Simulation summary

Q: What does r2SCAN+SOC give for C on the N site (site 1 of 3) in Al2In2N3P [Pm] (1 in 12)?
A: The density of electronic states g(E) within roughly 0.4 eV on either side of the Fermi level is 0.123 states/eV per atom.

Q: What does GGA-PBEsol give for Se on the O site in NbHfBa2O6 [I4/mmm] (1 in 18)?
A: The density of electronic states g(E) within roughly 0.4 eV on either side of the Fermi level is 0.242 states/eV per atom.

Q: What does HSE give for a neutral Nb-on-Al antisite (site 1 of 6) in Ta2NbNi3Al6 [Cm] (36-atom cell)?
A: The density of electronic states g(E) within roughly 0.4 eV on either side of the Fermi level is 0.441 states/eV per atom.

Q: What does HSE give for ordered Hf0.5Zr0.5V2 [F-43m]?
A: The density of electronic states g(E) within roughly 0.4 eV on either side of the Fermi level is 1.670 states/eV per atom.

Q: What does HISS give for Sr on the Ba site (9-fold site) in Al5Ba5P [P-6m2] (1 in 15)?
A: The density of electronic states g(E) within roughly 0.4 eV on either side of the Fermi level is 0.256 states/eV per atom.

Q: What does GGA-PBEsol give for Mo on the Ta site in NiV3Ta2 [R-3m] (1 in 8)?
A: The density of electronic states g(E) within roughly 0.4 eV on either side of the Fermi level is 1.135 states/eV per atom.

Task: estimate the GGA-PBEsol result for ordered Ga3.5Al0.5N3As [P3m1].
Answer: density of electronic states g(E) within roughly 0.4 eV on either side of the Fermi level 0.144 states/eV per atom

Task: estimate the HSE result for MgV2O4 [I41/amd].
Answer: density of electronic states g(E) within roughly 0.4 eV on either side of the Fermi level 0.001 states/eV per atom and highest spin magnetic moment among all atomic sites 1.635 μB
As measured, it has an ordered moment of 0.7 μB (for V, neutron diffraction).